Calculated properties

InAl2 (R-3m) by PBEsol -> volume 22.6 Å³ per atom
6H-SiC (No. 186), +2.4% equibiaxial strain in (0001) by GFN1-xTB (tight binding) -> volume 11.7 Å³ per atom; vs observed: unstrained SiC (6-layer polytype, P63mc): volume 10.36 Å³/atom (diffraction)
Ba4SiGeO8 (No. 31) by r2SCAN+rVV10 -> volume 16.2 Å³ per atom
ordered ZnS0.2Te0.8 (No. 119) by Stillinger-Weber (force field) -> volume 26.6 Å³ per atom
Ca2PtGaO6 (R-3) by r2SCAN-L -> volume 11.4 Å³ per atom
MgZn2O3 (No. 119), -1% equibiaxial strain in (001) by PBEsol -> volume 11.8 Å³ per atom
LuFCl2 (No. 15), 4 GPa by MS0 -> volume 18.5 Å³ per atom
CoIrPt4 (No. 12) by PBEsol -> volume 14.2 Å³ per atom
Li2BeSiTe4 (No. 82) by r2SCAN+D3(BJ)-ATM -> volume 27.0 Å³ per atom
LiRh2Sn (Fm-3m) by r²SCAN -> volume 14.5 Å³ per atom
KNaAsH (No. 156) by PBEsol -> volume 23.9 Å³ per atom
TiPd5Sb (No. 123) by SG4 -> volume 16.3 Å³ per atom
InSb (P4/nmm) by r²SCAN (remark: doubtful: it relaxed to a cell whose proportions differ from the given one's by over 8%) -> volume 30.0 Å³ per atom; vs observed: InSb (F-43m): volume 33.98 Å³/atom (diffraction)
TiSi3Ge4 (Pm) by HSE06 -> volume 20.3 Å³ per atom
CaZrPbO5 (No. 2) by r²SCAN -> volume 14.2 Å³ per atom
rhombohedral LaAlO3, -3% equibiaxial strain in (0001) by PBEsol+D3(BJ) -> volume 10.1 Å³ per atom; vs observed: unstrained LaAlO3 (R-3c): volume 10.85 Å³/atom (diffraction)